DFT results

According to G0W0 with spin-orbit coupling, LaPS (space group Pnma, #62) has a calculated electronic band gap of 0.90 eV. When YPt3 (Pm-3m) is measured, the volume is 16.93 Å³/atom (diffraction). At the r²SCAN level, L12 YPt3 shows a volume per atom of 17.2 Å3/atom. According to r²SCAN, alpha-calcium zinc phosphate has a bulk modulus of 68 GPa. At the Boltzmann equation in r2SCAN level, LaCuTeS (space group P21/c, #14) shows a proportion of κ_L due to wave-like phonon tunnelling at 300 K (Boltzmann equation, r2SCAN) of 8.01 %, a max/min LTC anisotropy at 300 K (DFT-r2SCAN + BTE) of 1.61, a minimum over directions of the lattice thermal conductivity κ_l at 300 K from r2SCAN Boltzmann transport of 1.39 W/m-K, a mean relative spectral width of the phonon modes at 300 K from Boltzmann transport theory at the r²SCAN level of 2.31 % and a r2SCAN direction-averaged lattice thermal conductivity κ_L at 300 K of 1.76 W/m-K. Experimentally, CuSbS2 (Pnma) has a thermal conductivity of 1.5 W/(m K) (300 K). At the HSE06+D3 level, CuSbS2 (copper antimony disulphide) (space group Pnma, #62) (temperature: 300) shows a HSE06 lattice thermal conductivity κ_lat in the c direction at 300 K from the phonon Boltzmann equation of 2.62 W/m-K. According to r2SCANh, orthorhombic copper cadmium germanium sulfide has a formation energy per atom of -0.56 eV atom⁻¹. At the Boltzmann equation in the hybrid HSE06 level, MgCoO2 (space group P21/m) (remark: without scattering by spins) shows a lattice thermal conductivity anisotropy ratio κ_max/κ_min at 300 K (BTE, HSE06) of 1.53, a lattice thermal conductivity along the least conductive direction at 300 K (BTE, HSE06) of 12.16 W/m-K and a HSE06 lattice thermal conductivity κ_lat at 300 K, averaged over x, y and z of 15.23 W/m-K. According to revTPSS, YFeSi (space group P4/nmm) has a formation energy per atom of -0.69 eV atom⁻¹. At the strained cells' levels (r2SCAN, without spin-orbit coupling) level, AgZnGaTe3 (space group Cm, #8) shows a DP constant for holes of 2.4 eV. At the r²SCAN level, Hf9Cr4Fe (space group P63/mmc) shows an energy width of the hyperbolic regime of 0.00 eV, a CIELAB chroma C*_ab of 4, a lightness L* of 79, an a* (CIE 1976 L*a*b*) of 0.00, a b* color value (+ yellow, − blue) of 4 and a lowest plasma energy ħω_p over all polarisations of 1.44 eV. According to HSE06, Na2Se2O7 (space group P-1, #2) has a calculated lowest direct bandgap of 5.27 eV and a calculated band gap in the presence of spin-orbit coupling of 5.17 eV. At the r2SCAN+rVV10 level, Sc4C3 (space group I-43d, #220) shows a volume per atom of 13.2 Å3/atom. According to r²SCAN, Mn2SiS4 olivine has a TDDFT absorption depth at 30.4 nm of 94.5 nm, a TDDFT absorption depth at 58.4 nm of 16.4 nm, a reflectivity at 30.4 nm (TDDFT) of 0.22 % and a reflectivity at 58.4 nm (TDDFT) of 11.1 %. At the r²SCAN level, CuSi2P3 (space group Cc, #9) shows a formation energy per atom of -0.28 eV atom⁻¹. According to PBEsol, Pd7Te (space group Fm-3m, #225) has a bulk modulus of 185 GPa. According to HSE06, Li2MgSiTe4 (space group I-42m) has a calculated lowest direct bandgap of 2.28 eV, a calculated band gap in the presence of spin-orbit coupling of 2.04 eV, a crystal density of 3.96 g/cm3 and a ΔE vs. competing phases of 13 meV/atom.